Simulation summary

Si2N2O [Cmc21] / PBE+D3(BJ) (remark: doubtful) / hole effective mass mh* harmonically averaged over directions 3.148 m0
tetragonal MgTiO3 [P4mm] / PBEsol+U (remark: doubtful) / hole effective mass mh* harmonically averaged over directions 1.375 m0
γ-Si3N4 / DFT (r2SCAN) (remark: doubtful) / hole effective mass mh* harmonically averaged over directions 0.752 m0
monoclinic Cd5PbS6 [Cm], on the lattice of Cd5HgS6 / DFT (PBE) (remark: doubtful) / hole effective mass mh* harmonically averaged over directions 1.800 m0
KLaHfTiO6 [F-43m], at 8 GPa / DFT (r2SCAN) (remark: doubtful) / hole effective mass mh* harmonically averaged over directions 1.277 m0
Mg3Zn2CdS3Se3 [P31m], +2.4% uniaxial strain along [0001] / DFT (PBEsol) / hole effective mass mh* harmonically averaged over directions 0.335 m0 / elastic strain energy 2.858 meV/atom / uniaxial stress σ (positive in tension) 1.679 GPa
wurtzite ZnS [P63mc], -0.75% biaxial strain in the (10-10) plane / DFT (PBEsol) / hole effective mass mh* harmonically averaged over directions 0.470 m0 / elastic strain energy 1.077 meV/atom / avg. in-plane stress (+ = tension) -1.055 GPa [experimental value: unstrained ZnS (P63mc): hole mass 0.49 m_e (in the basal plane, top)]
monoclinic ordered MgGe0.5Sn0.5O3 [Cc] / MS2 / hole effective mass mh* harmonically averaged over directions 4.572 m0
orthorhombic ordered Hf0.5Ti0.5O2 [Pmn21], at 5 GPa / optB88-vdW / hole effective mass mh* harmonically averaged over directions 1.984 m0
cubic SrHfO3 [Pm-3m], at 2 GPa / DFT (PBEsol) (remark: doubtful) / hole effective mass mh* harmonically averaged over directions 1.234 m0
trigonal ordered WS1.75Te0.25 [P3m1] / DFT (LDA) (remark: doubtful: the gap is so narrow that the bands may be inverted) / hole effective mass mh* harmonically averaged over directions 0.929 m0
Sr2HfPbO6 [P4/mmm] / DFT (PBEsol) (remark: doubtful) / hole effective mass mh* harmonically averaged over directions 1.361 m0
Ga2PCl [P-6m2] / rev-vdW-DF2 / hole effective mass mh* harmonically averaged over directions 0.981 m0
SnSiO4 [P21], +3% biaxial strain in the (001) plane / DFT (PBE) (remark: doubtful) / hole effective mass mh* harmonically averaged over directions 3.919 m0
TiO2-B / GLLB-SC / hole effective mass mh* harmonically averaged over directions 3.714 m0 [experimental value: TiO2 (anatase, I41/amd): hole mass 0.8 m_e (298 K)]
orthorhombic Rb6SbPTe8 [Amm2] / DFT (r2SCAN) / hole effective mass mh* harmonically averaged over directions 1.465 m0